First-principles data

NV defect in the −1 charge state in zinc-blende SiC with germanium in the side position and tin in the back position at a strain of (+0.8%, +0.8%, 0%) | VASP (PBE) | longitudinal zero-field splitting 1547 MHz | a_iso(¹³C) at C1 76.1 MHz | ¹³C anisotropic hyperfine parameter b (C1 site) 21.4 MHz
tetragonal Ni2BaAs2 | r2SCAN+rVV10 | calculated VBM–CBM gap 0.00 eV; vs experiment: band gap 0 eV (metallic, no gap)